{"formula": "Zr2PbSi", "sg": "No. 31", "xc": "LDA", "calculated band gap [eV]": 0.00}
{"formula": "Cu3Au-type PtNi3", "case": "(1 1 1) surface plane, slab thickness = 8.3 Å", "xc": "SevenNet-l3i5 (machine-learned potential)", "surface energy [J/m²]": 1.90}
{"formula": "AlB3N4", "case": "sheet", "xc": "revPBE", "electron affinity [eV]": 1.23}
{"formula": "gold monoselenide", "sg": "No. 12", "case": "(0 1 0) surface plane, slab thickness = 5.6 Å", "xc": "revPBE", "density of states within about 0.2 eV of the Fermi level [states/eV per atom]": 0.490}
{"formula": "Heusler ScCu2In", "xc": "PBEsol", "volume [Å³ per atom]": 15.8, "lab value": "volume 16.09 Å³/atom (diffraction)"}
{"formula": "vacancy-ordered double perovskite rubidium hexachlorotellurate(IV)", "sg": "No. 225", "case": "(1 1 1) surface plane, slab thickness = 18.3 Å", "xc": "LDA", "electron affinity [eV]": 3.85}
{"formula": "Fe2CoRh", "sg": "No. 225", "xc": "PBEsol", "remark": "doubtful", "density of states within about 0.4 eV of the Fermi level [states/eV per atom]": 0.878}
{"formula": "In4Bi3P", "sg": "No. 107", "xc": "PBEsol", "formation energy [eV per atom]": 0.06}
{"formula": "As4S3Se3", "case": "neutral V_{Se} (site 3 of 3) in a sheet, supercell of 30 atoms", "xc": "RPBE+D3", "remark": "doubtful", "electron affinity [eV]": 4.09}
{"formula": "ε-FeSi", "sg": "P213", "case": "(001) surface, 4.4 Å film", "xc": "PBE", "remark": "doubtful", "mean distance to the nearest neighbour [Å]": 2.257, "distance between the film's outermost nuclei [Å]": 2.862, "shortest distance between two atoms [Å]": 2.257}
{"formula": "beta-thorium chloride", "case": "(1 1 0) surface plane, slab thickness = 17.9 Å", "xc": "rev-vdW-DF2", "ionization potential [eV]": 8.29}
{"formula": "rutile GeO2", "sg": "P42/mnm", "case": "(110) surface, 9.4 Å film", "xc": "revPBE+D3", "remark": "doubtful: it includes the strain energy of another functional's geometry", "surface energy [J/m²]": 1.25}
{"formula": "InGa2P3", "sg": "No. 8", "case": "As_{P} (next to 3 Ga and 1 In), biaxially strained by -3.6% in the (11-20) plane ({110} in cubic notation), substituted fraction 1/12", "xc": "PW91", "calculated widest gap near the Fermi level [eV]": 0.720, "calculated gap between filled and empty levels [eV]": 0.720}
{"formula": "KLiTaNbO6", "sg": "No. 5", "xc": "r2SCAN", "remark": "doubtful: it includes the strain energy of another functional's geometry", "energy of mixing from KLiTa2O6 and KLiNb2O6 in the C2 structure [meV/atom]": -1.401}
{"formula": "TNSe", "sg": "No. 63", "case": "atomically thin sheet, layer count 2", "xc": "PBE+D3(BJ)", "density of states within about 0.2 eV of the Fermi level [states/eV per atom]": 0.196}
{"formula": "HfTi2N3", "sg": "No. 164", "case": "C_{N} (next to 6 Ti), substituted fraction x = 1/12", "xc": "LDA", "density of states within about 0.4 eV of the Fermi level [states/eV per atom]": 0.342}
{"formula": "Al2PAs", "sg": "No. 160", "case": "(11-20) surface plane, slab thickness = 13.8 Å", "xc": "revPBE", "electron affinity [eV]": 4.48}
{"formula": "Sc3InN4", "sg": "No. 12", "case": "neutral V_{Sc} (site 1 of 4), supercell of 32 atoms", "xc": "PBE", "mean outward shift of the defect site's first shell of neighbours [Å]": 0.164, "largest shift of a host atom [Å]": 0.193}
{"formula": "In4Ga2Se5S", "case": "neutral V_{Se} (site 4 of 5) in a sheet, supercell of 36 atoms", "xc": "PBEsol", "remark": "doubtful", "ionization potential [eV]": 5.69}
{"formula": "RuCoSi4", "sg": "No. 12", "case": "(1 1 0) surface plane, slab thickness = 10.7 Å", "xc": "r2SCAN", "density of states within about 0.2 eV of the Fermi level [states/eV per atom]": 0.365}
{"formula": "TaNbCo4", "sg": "No. 216", "xc": "PBEsol", "remark": "doubtful: the average over energy may be far from the value at the Fermi level itself, and can even change the other way", "spin polarisation near the Fermi level [%]": -6.26}
{"formula": "BaPbH6", "sg": "No. 166", "case": "(11-20) surface plane, slab thickness = 3.6 Å", "xc": "PBE+D3(BJ)", "ionization potential [eV]": 4.50}
{"formula": "CaMg3F8", "sg": "No. 221", "xc": "PBEsol", "volume [Å³ per atom]": 10.8}
{"formula": "YZrB4", "sg": "No. 71", "xc": "r2SCAN", "density of states within about 0.4 eV of the Fermi level [states/eV per atom]": 0.198}
{"formula": "Bi2Al4O9", "sg": "Pbam", "xc": "MACE-MPA-0 (machine-learned potential)", "formation energy [eV per atom]": -2.61}
{"formula": "CrB-type nickel monoboride", "case": "(0 0 1) surface plane, slab thickness = 5.9 Å", "xc": "LDA", "density of states within about 0.2 eV of the Fermi level [states/eV per atom]": 0.324}
{"formula": "AlGaN2", "sg": "P3m1", "case": "(11-20) surface, 9.4 Å film", "xc": "PBE0@PBE", "calculated band gap [eV]": 4.34}
{"formula": "Heusler MnNi2Sb", "sg": "No. 225", "case": "Al_{Ni}, substituted fraction x = 1/16", "xc": "MACE-MPA-0 (machine-learned potential)", "substitution energy [eV]": 1.12}
{"formula": "Pb3C2Ge", "sg": "No. 156", "case": "neutral V_{Pb} (next to 1 C), 24-atom host supercell, chemical potentials taken from the elemental phases", "xc": "PET-OMat-S (machine-learned potential)", "formation energy [eV]": -0.49}
{"formula": "In2CS", "sg": "No. 160", "case": "neutral V_{In} (4-fold site), supercell of 28 atoms", "xc": "PBEsol", "largest shift of a host atom [Å]": 0.370}
{"formula": "L10 NiFe", "sg": "P4/mmm", "case": "(110) surface, 7.0 Å film", "xc": "r2SCAN", "density of states within about 0.2 eV of the Fermi level [states/eV per atom]": 0.896, "spin polarisation near the Fermi level [%]": -70.24, "largest spin moment on one atom [μB]": 3.152}
{"formula": "matlockite-type BaFCl", "case": "neutral V_{Cl}, 24-atom host supercell, chemical potentials taken from the elemental phases", "xc": "PBE", "remark": "doubtful: it includes the strain energy of another functional's geometry", "formation energy [eV]": 5.37}